Within r2SCAN meta-GGA, Tb2Rh3Cu (R-3m) is found to have a volume of 17.2 Å³ per atom. YTh2SiN5 (Ccce) was studied in r2SCAN meta-GGA, where its volume equals 13.6 Å³ per atom. InN (F-43m) was studied in r2SCAN meta-GGA, where its volume equals 15.6 Å³ per atom. In the lab, InN (P63mc) shows a volume of 15.39 Å³/atom (diffraction). Within r2SCAN+rVV10, Ra3TiS5 (I4/mcm) is found to have a volume of 29.3 Å³ per atom.